| formula | space group | system | functional | remark | result | observed |
|---|---|---|---|---|---|---|
| trigonal ordered Mg0.25Cd0.25Zn0.5S | P3m1, No. 156 | - | B3PW91 | - | calculated smallest direct gap 3.146 eV | - |
| tetragonal Au2ZnSnS4 | I-42m, No. 121 | lattice fixed to that of Ag2ZnSnS4 | N12-SX | - | calculated smallest direct gap 0.362 eV | - |
| cuprite (red copper oxide) | - | applied [110]–[001] shear of +3% | HSE06 | - | calculated smallest direct gap 1.929 eV; energy relative to the unstrained cell 0.480 meV/atom; shear stress 0.387 GPa | unstrained Cu2O (cuprite, Pn-3m): band gap 2.17 eV |
| In7PAs6 | R3m | - | HISS | - | calculated smallest direct gap 0.924 eV; hole mass (harmonic mean over directions) 0.121 m_e | - |
| trigonal K2CuIrH6 | P-3m1, No. 164 | -0.5% isotropic strain within the (0001) plane | DD-r2SCANH | - | calculated smallest direct gap 4.509 eV | - |
| tetragonal In7P2As2Sb3 | I-4m2, No. 119 | - | LC-ωPBE+SOC | - | calculated smallest direct gap 4.290 eV | - |
| monoclinic GaAlS2Se | Cm, No. 8 | - | HSE12 | - | calculated smallest direct gap 3.469 eV; hole mass (harmonic mean over directions) 0.971 m_e; shear modulus (Hill average) 22.49 GPa; Young's modulus (Hill average) 54.68 GPa; Poisson's ratio (Hill average) 0.216; longitudinal speed of sound in a polycrystal 4.255 km/s | - |
| trigonal SrRu2O6 | P-31m, No. 162 | -4.5% biaxial strain in (0001), no Poisson relaxation | PBE0 | doubtful | calculated smallest direct gap 0.994 eV | unstrained SrRu2O6 (P-31m): band gap 0.4 eV (single crystal, 10 K, Ru L3 RIXS) |